Computed values

[r²SCAN] ordered Cs₀.₅Rb₀.₅F (Fm3̄m): mean atomic volume = 21.7 Å3/atom
[HSE06] TlIn₃Br₄ (Pmmn): theoretical band gap E_g = 1.70 eV
[r²SCAN] NbTc₂Ge (P6₃/mmc): total magnetic moment per atom = 0.00 μB per atom
[PBEsol] Nb₆SnBi (Pm3̄): total magnetic moment per atom = 0.00 μB per atom
[Boltzmann equation in PET-MAD, on a structure that the potential relaxed and DFT didn't] PtZrSe₄ (R3̄m), temperature: 300: MLIP-BTE fraction of phonon thermal conductivity arising from intermode tunneling at 300 K = 0.0 %, four-phonon scattering fraction for heat-carrying phonons at 300 K (BTE, MLIP) = 5 %, phonon MFP at 50% of cumulative κ_L at 300 K from the Boltzmann transport equation with an MLIP = 108.5 nm
[r²SCAN] antimony(III) oxychloride (SbOCl) (Pnma): mean atomic volume = 24.9 Å3/atom [expt.: SbOCl (P21/c): volume = 22.66 Å³/atom (diffraction)]
[r2SCAN+rVV10] CsHgSbSe₃ (Cc): heat of formation = -0.64 eV/atom
[r²SCAN] RbK₇ZnSn (P3m1): total magnetic moment per atom = 0.00 μB per atom
[PBEsol] Pd₂TiTe₂ (I4̄2d): mean atomic volume = 22.8 Å3/atom
[r²SCAN] ZrBeB4 (Cmmm): total magnetic moment per atom = 0.00 μB per atom
[r2SCAN+rVV10] LaCoSiH (P4/nmm): heat of formation = -0.71 eV/atom
[a learned potential, quasi-harmonic to first order, on a structure that the potential relaxed and DFT didn't] YBe₄Al₄P₈ (P3̄m1): average linear thermal expansion coefficient at 300 K (machine-learning potential) = 5.3 10⁻⁶/K, average linear CTE (300–1000 K, MLIP) = 6.8 10⁻⁶/K, MLIP-predicted mode-averaged Gruneisen parameter at T = 300 K = 0.76, MLIP-predicted isochoric thermal pressure coefficient at 300 K = 1.43 MPa/K, a-axis CTE at 300 K (MLIP) = 4.9 10⁻⁶/K, MLIP-predicted axial thermal expansion coefficient α_b at 300 K = 4.9 10⁻⁶/K
[r2SCAN+rVV10] Be2(BO3)F (R32): crystallographic density D_x = 2.26 g/cm^3, cohesive energy per atom = 6.39 eV/atom
[r²SCAN] Na₂CaTe₂O₈ (P2): crystallographic density D_x = 3.82 g/cm^3, cohesive energy per atom = 4.04 eV/atom
[r2SCAN, of the electrons alone, at long wavelengths] BiSbO₃ (P2₁/m): optical refractive index = 2.293, optical anisotropy Δn = 0.311
[linear response in PBEsol] LaGeSi (I4₁md): electron-phonon coupling parameter λ_el-ph = 0.73